Simulation summary

1. InGa2P3 (P3m1), +1% biaxial strain in the (0001) plane: PBEsol CBM effective mass 0.08 m₀
2. ZnCdSeTe (P3m1): PBEsol volume 28 Å3/atom
3. BiTe (Fm-3m): SevenNet-l3i5 (machine-learned potential) volume 34 Å3/atom [expt.: volume 33.85 Å³/atom (diffraction)]
4. ilmenite-type ZnSnO3 (R-3): RPBE directional harmonic mean hole mass ⟨1/mh*⟩⁻¹ 2.683 m₀
5. HfNb2C3 (C2/m), C2/m order with 39% unlike pairs: LDA (remark: doubtful: it includes the strain energy of another functional's geometry) energy relative to the C2/m ordering with 44% unlike pairs 5.398 meV per atom
6. CaCdSn2 (Amm2): PET-MAD-S 1.6 (machine-learned potential) frequency of the lowest Γ-point optical mode (negative values denote imaginary frequencies) 14.83 1/cm
7. ZnGa2S2Se2 (C2): PBEsol CBM effective mass 0.17 m₀
8. ordered Hf0.5Ti0.5O2 (F-43m): PBEsol mean electronic dielectric constant ε∞ 2.688, static refractive index n(0) averaged over directions 1.640, birefringence n∥ − n⊥ relative to the optic axis 0.000 [expt.: Hf0.5Ti0.5O2 (orthorhombic, Pbcn): refractive index 2.2 (film, at 550 nm, annealed, XPS Hf:Ti 0.38:0.62)]
9. SiSn (P63/mmc): MS2 (remark: doubtful: it includes the strain energy of another functional's geometry) energy relative to the Cm phase 88.79 meV per atom
10. GeSc2Se2Te2 (Imm2), -0.5% uniaxial strain along [010]: PBEsol volume 25 Å3/atom
11. CoRuGeSi (P4mm), -3% biaxial strain in the (110) plane: PBEsol near-Fermi-level density of states (DOS, window half-width ≈ 0.2 eV) 0.721 states/eV per atom, mean Fermi velocity ⟨vF⟩ 2.293 10⁵ m/s, E_strained − E_unstrained 34.69 meV per atom, direction-averaged in-plane stress σip (positive for tension) -15.25 GPa
12. ordered Ta0.5Nb0.5As (Imm2): LDA (remark: without LO-TO splitting) top zone-centre optical mode 279 1/cm
13. InGaSeTe, sheet: PBEsol average in-plane Young's modulus Y2D 50.43 N/m
14. CaMgNH (I-4m2): PBE+rVV10L CBM effective mass 0.42 m₀
15. Sb4S3Se3 (P21/m), +1% biaxial strain in the (001) plane: HSE06 calculated band gap 1.4 eV [expt.: Sb4S3Se3 (alloy, Pnma): band gap 1.33 eV (nanostructure, optical absorption)]
16. C5Si (P3m1), -0.75% biaxial strain in the (0001) plane: PET-OMat-S (machine-learned potential) volume 7 Å3/atom
17. 1T-PtSe2, +2% uniaxial strain along [0001]: PBE+D3(BJ) (remark: without LO-TO splitting) top zone-centre optical mode 217 1/cm
18. Mo3ReS8 (P-6m2), at 1.5 GPa: RPBE near-Fermi-level density of states (DOS, window half-width ≈ 0.4 eV) 0.247 states/eV per atom
19. Li2FeCuO4 (I-4m2), -0.5% uniaxial strain along [001]: PBEsol magnetic moment per atom 0.5 μB per atom
20. Fe9Pt2Pd (P4/mmm): LDA near-Fermi-level density of states (DOS, window half-width ≈ 0.4 eV) 1.301 states/eV per atom, spin polarization near the Fermi level -33.32 %, maximum local spin moment 2.657 Bohr magnetons
21. Zn2SeS (P3m1), -2% uniaxial strain along [11-20]: Stillinger-Weber (force field) volume 21 Å3/atom
22. NiPd (P4/nmm): PET-OMat-S (machine-learned potential) frequency of the lowest Γ-point optical mode (negative values denote imaginary frequencies) 113.8 1/cm
23. CuNi3Sn2Bi (Cm), +2% uniaxial strain along [001], other dimensions held: PBEsol near-Fermi-level density of states (DOS, window half-width ≈ 0.2 eV) 0.535 states/eV per atom, E_strained − E_unstrained 3.135 meV per atom, uniaxial stress (tension positive) 2.895 GPa
24. ordered PbHf0.5Ti0.5O3 (R3m): BLYP frequency of the lowest Γ-point optical mode (negative values denote imaginary frequencies) -46.76 1/cm, mean electronic dielectric constant ε∞ 6.325